Calculated properties

Q: What does PBEsol+SOC give for rock salt indium nitride (remark: doubtful)?
A: The density of states N(E) averaged over approximately EF ± 0.2 eV is 0.021 states/eV per atom.

Task: estimate the PET-OMAD-S (machine-learned potential) result for RuAl2B6 (R-3m) (R-3m order with 58% unlike pairs).
Answer: heat of formation -0.1 eV/atom

Task: estimate the PW91 result for KBaI3 (P4/mbm).
Answer: compression modulus 13 GPa

Task: estimate the PBEsol result for Ga₆P₂AsSb₃ (#25).
Answer: compression modulus 63 GPa

Experiment gives unstrained Cu3TeS3Cl (R3m) a volume of 20.34 Å³/atom (293 K, diffraction).
Task: estimate the PBEsol result for Cu₃TeS₃Cl (#160) ((0001)-plane biaxial strain: +1%).
Answer: V/N 20 Å3/atom

Task: estimate the LAK result for Na2MoO4 (Fd-3m) (-0.5% uniaxial strain along [001]) (remark: doubtful).
Answer: CBM effective mass 4.80 m0

Experimentally, unstrained Co2Al5 (P63/mmc) has a density of 4.329 g/cm³ (X-ray).
Q: What does LDA give for Co₂Al₅ (#12) ((100)-plane biaxial strain: +0.8%)?
A: The a is 11.58 Å, the lattice constant b is 2.691 Å, the lattice parameter c is 6.275 Å, the mass density is 4.504 g/cm3, the average distance from each atom to its closest neighbor is 2.462 Å and the minimum first-shell coordination distance d_min of Co is 2.454 Å.

Task: estimate the PBE result for a 2D form of cadmium fluoride (biaxially strained in plane by +3%).
Answer: CBM effective mass 0.55 m0

Q: What does PBEsol give for ZnGa2S4 (P1)?
A: The V/N is 21 Å3/atom.

Task: estimate the MEAM (force field) result for FeCo3 (P4/mmm).
Answer: V/N 11 Å3/atom

Task: estimate the PBE0 result for zirconium silicate (#216).
Answer: calculated min. direct gap 7.163 eV

Task: estimate the revPBE result for FeCl2 (C2/m) (remark: not the ground state; doubtful).
Answer: density of states N(E) averaged over approximately EF ± 0.4 eV 0.811 states/eV per atom

Q: What does PBEsol give for KPbCl₃ (#221)?
A: The CBM effective mass is 0.24 m0.

Q: What does PET-OMAD-S (machine-learned potential) give for Pb2ZrSnO6 (Pmm2)?
A: The relative energy E_rel (reference: Imm2 ordering) is 7.720 meV per atom.

In experiments on unstrained MgF2 (P42/mnm), the refractive index is 1.38 (approximate) and the size of the birefringence is 0.012 (single crystal, green light, optically positive). In experiments on unstrained MgF2 (rutile, P42/mnm), the electronic permittivity is 1.91.
Task: estimate the PBE+D3(BJ) result for rutile magnesium fluoride (#136) ((001)-plane biaxial strain: -3.6%).
Answer: one-third of the trace of the high-frequency dielectric tensor 2.028, mean long-wavelength refractive index 1.424 and ne − no 0.021

Experiment gives GaAs (F-43m) at ambient pressure a hole mass of 0.48 m_e.
Task: estimate the r2SCAN result for wurtzite gallium arsenide (at p = 2 GPa).
Answer: mh* (harmonic average over directions) 0.159 m0

Q: What does PBE give for Co10Ni12AlC6 (Fm-3m)?
A: The magnetization M is 0.3 μB per atom.

Q: What does PBE give for WReSe₂Te₂ (#187)?
A: The density of states N(E) averaged over approximately EF ± 0.2 eV is 0.473 states/eV per atom.

Q: What does PBE give for ZrTiGe2 (R-3m) (+1.6% uniaxial strain along [0001])?
A: The density of states N(E) averaged over approximately EF ± 0.2 eV is 0.290 states/eV per atom, the mean Fermi speed is 3.760 10⁵ m/s, the strain-induced change in total energy is 0.674 meV per atom and the uniaxial tensile stress (negative in compression) is 0.650 GPa.

Task: estimate the PBE result for Pb6S5Se (P-3m1) (-2.4% biaxial strain in the (0001) plane).
Answer: strain-induced change in total energy 8.103 meV per atom and mean in-plane normal stress in the tension-positive convention -2.013 GPa

Q: What does LDA give for BAl₅N₆ (#156) (remark: doubtful: it includes the strain energy of another functional's geometry)?
A: The heat of formation is -1.5 eV/atom.

Q: What does MACE-MPA-0 (machine-learned potential) give for HfZr₂Cr (#47) ((010)-plane biaxial strain: -1%)?
A: The V/N is 21 Å3/atom.

Task: estimate the PBEsol+D3(BJ) result for Zn3S2Se (Cm).
Answer: calculated E_gap 1.6 eV

Q: What does PBEsol give for a sheet of ZrNCl (-2.4% biaxial strain in its plane)?
A: The EA is 4.3 eV.